PBEsol, quasi-harmonic to first order run on tetragonal TiH2 finished: mean linear thermal expansivity at room temperature calculated with the PBEsol functional = 6.5 ppm/°C, average linear thermal expansion coefficient from 300 to 1000 K calculated with PBEsol = 12.0 ppm/°C, mode-averaged Grüneisen parameter at room temperature calculated with the PBEsol functional = 1.18; vs experimental value: TiH2 (Fm-3m): linear thermal expansion coefficient 12.53 10⁻⁶/K (powder, 303 to 673 K, in-situ EXAFS)
PBEsol, quasi-harmonic to first order run on Er2Pd6Be (Fm-3m) finished: mean linear thermal expansivity at room temperature calculated with the PBEsol functional = 11.2 ppm/°C, average linear thermal expansion coefficient from 300 to 1000 K calculated with PBEsol = 11.9 ppm/°C, mode-averaged Grüneisen parameter at room temperature calculated with the PBEsol functional = 2.04, (∂P/∂T)_V at room temperature from PBEsol = 4.98 MPa/K
PBEsol, quasi-harmonic to first order run on W2Mo (P-3m1) finished: mean linear thermal expansivity at room temperature calculated with the PBEsol functional = 4.6 ppm/°C, average linear thermal expansion coefficient from 300 to 1000 K calculated with PBEsol = 4.8 ppm/°C, mode-averaged Grüneisen parameter at room temperature calculated with the PBEsol functional = 1.66
PBEsol, quasi-harmonic to first order run on BaSn(PO4)2 (R-3) finished: mean linear thermal expansivity at room temperature calculated with the PBEsol functional = 17.3 ppm/°C, average linear thermal expansion coefficient from 300 to 1000 K calculated with PBEsol = 18.4 ppm/°C, mode-averaged Grüneisen parameter at room temperature calculated with the PBEsol functional = 1.23, (∂P/∂T)_V at room temperature from PBEsol = 2.65 MPa/K
PBEsol, quasi-harmonic to first order run on Ta2WB2 (P4/mbm) finished: mean linear thermal expansivity at room temperature calculated with the PBEsol functional = 4.8 ppm/°C, average linear thermal expansion coefficient from 300 to 1000 K calculated with PBEsol = 5.7 ppm/°C, mode-averaged Grüneisen parameter at room temperature calculated with the PBEsol functional = 1.59
PBEsol, quasi-harmonic to first order run on Y2Au2Cd (P4/mbm) finished: mean linear thermal expansivity at room temperature calculated with the PBEsol functional = 13.4 ppm/°C, average linear thermal expansion coefficient from 300 to 1000 K calculated with PBEsol = 13.8 ppm/°C, mode-averaged Grüneisen parameter at room temperature calculated with the PBEsol functional = 1.93, (∂P/∂T)_V at room temperature from PBEsol = 3.52 MPa/K
PBEsol, quasi-harmonic to first order run on ErZnGa (P63mc) finished: mean linear thermal expansivity at room temperature calculated with the PBEsol functional = 13.1 ppm/°C, average linear thermal expansion coefficient from 300 to 1000 K calculated with PBEsol = 13.5 ppm/°C, mode-averaged Grüneisen parameter at room temperature calculated with the PBEsol functional = 1.56, (∂P/∂T)_V at room temperature from PBEsol = 3.31 MPa/K
PBEsol, quasi-harmonic to first order run on Ag3Tl7 (P63mc) finished: mean linear thermal expansivity at room temperature calculated with the PBEsol functional = 32.6 ppm/°C, mode-averaged Grüneisen parameter at room temperature calculated with the PBEsol functional = 2.58, (∂P/∂T)_V at room temperature from PBEsol = 4.29 MPa/K